Calculated properties

In experiments on unstrained Sr2Ta2O7 (Cmcm), the band gap is 4.5 eV.
Task: estimate the evGW0@r2SCAN result for Sr2Ta2O7 (Cmcm, #63) (shear strain of +2.25% between the [100] and [001] directions).
Answer: theoretical minimum direct band gap 5.020 eV

Task: estimate the DFT-HSE06 result for In3Al2P4Bi (R3m, #160).
Answer: theoretical minimum direct band gap 0.339 eV

Task: estimate the vdW-DF-cx result for cubic perovskite SrSiO3 (uniaxial [110] strain of -1.5%).
Answer: theoretical minimum direct band gap 3.779 eV

Task: estimate the DFT-HSE06 result for Ba2AlBiO6 (Fm-3m).
Answer: theoretical minimum direct band gap 1.194 eV

Q: What does PBE0+SOC give for CaB2HfO6 (R-3c, #167) (under biaxial strain of -1.2% in the (0001) plane)?
A: The theoretical minimum direct band gap is 7.741 eV.

Task: estimate the DD-RSH-CAM result for CsRbLi2Te2 (P4mm).
Answer: theoretical minimum direct band gap 3.624 eV

In the lab, Cs2O (R-3m) shows a smallest direct gap of 2.2 eV (powder, 4.2 K, optical absorption).
Task: estimate the DFT-HSE06 result for Cs2O (P42/mnm).
Answer: theoretical minimum direct band gap 1.673 eV

Task: estimate the OFR2 result for HfSiC2 (P3m1, #156) (+1% axial strain along [0001] at fixed cross-section).
Answer: theoretical minimum direct band gap 1.320 eV

Task: estimate the r2SCAN+rVV10 result for Zr2TeSe6 (C2/m, #12).
Answer: theoretical minimum direct band gap 0.966 eV

Q: What does DFT-PBEsol give for ScGa2N3 (Imm2)?
A: The theoretical minimum direct band gap is 2.633 eV.

Task: estimate the LC-ωPBE+SOC result for K3Li3P2 (R-3m, #166).
Answer: theoretical minimum direct band gap 6.411 eV

Q: What does DFT-r2SCAN give for TlNbO4 (Pnc2, #30) (fixed InNbO4 cell)?
A: The theoretical minimum direct band gap is 2.877 eV.

Q: What does M05-2X give for KInTe2 (I4/mcm, #140)?
A: The theoretical minimum direct band gap is 4.526 eV.

Q: What does DFT-r2SCAN give for Hg3Zn2STe4 (Cm, #8)?
A: The theoretical minimum direct band gap is 0.205 eV.

Task: estimate the vdW-DF3-opt2 result for InGaAlSb3 (Cmc21) (remark: doubtful: the gap is so narrow that the bands may be crossed or inverted).
Answer: theoretical minimum direct band gap 0.042 eV

Task: estimate the evGW0@r2SCAN result for ScZnGaO4 (Imma).
Answer: theoretical minimum direct band gap 4.956 eV